Simulation summary

When HgZnSe2 (space group P63mc) (at the lattice parameters of HgZnS2) is calculated with Stillinger-Weber (force field), the incompressibility is 91 GPa. When ScBN2 (space group P4/mmm) is calculated with PET-MAD-S 1.6 (machine-learned potential), the incompressibility is 211 GPa. When rock salt mercury telluride (space group Fm-3m) (relaxed from R-3m) is calculated with GGA-PBEsol, the incompressibility is 60 GPa. In experiments on HgTe (F-43m), the bulk modulus is 47.59 GPa. We ran MACE-MPA-0 (machine-learned potential) on Ba3Hf2SnO9 (space group P-3m1) and found that its incompressibility is 150 GPa. When Na6CdBr8 (space group Fm-3m) is calculated with GGA-PBEsol, the incompressibility is 18 GPa. When WSSe (space group P-3m1) is calculated with LDA, the incompressibility is 68 GPa. When In3GaTeSe3 (space group Pm) is calculated with PBE+D3(BJ), the incompressibility is 27 GPa. When germanium monosulfide (GeS) (space group Pnma) (at the lattice parameters of GeSe) is calculated with rVV10, the incompressibility is 12 GPa. In experiments on unstrained GeS (alpha-SnS type, Pnma), the bulk modulus is 40.7 GPa. We ran BLYP on wurtzite cadmium sulfide (space group P63mc) and found that its incompressibility is 46 GPa. When it is measured, the bulk modulus is 62 GPa. We ran PET-OMat-S (machine-learned potential) on CoNbSi2 (space group Pmmm) and found that its incompressibility is 175 GPa. We ran SevenNet-l3i5 (machine-learned potential) on YFe2 (space group P63/mmc) and found that its incompressibility is 96 GPa. When Li3Hg (space group Fm-3m) is calculated with PET-OMat-S (machine-learned potential), the incompressibility is 25 GPa.